{"compound": "Al₄CoNi₂Pt(110)", "space_group": "P4mm", "system": "4.1 Å film", "method": "DFT-PBEsol", "electron work function [eV]": 4.9}
{"compound": "ordered MgSc₂Sn₁.₅Si₀.₅", "space_group": "Amm2", "method": "PET-OMat-S (machine-learned potential)", "mean atomic volume [Å³/atom]": 22}
{"compound": "wurtzite-kesterite Ag₂S₄SiZn", "measured": "optical gap 3.28 eV (at an unstated temperature, by diffuse reflectance spectroscopy)", "method": "r2SCAN0", "calculated largest gap near EF [eV]": 3.919, "calculated HOMO-LUMO energy gap ΔEHL [eV]": 3.919}
{"compound": "Ge₂Pd₃RuSi₂", "space_group": "Pm", "method": "PET-MAD-S 1.6 (machine-learned potential)", "mean atomic volume [Å³/atom]": 15}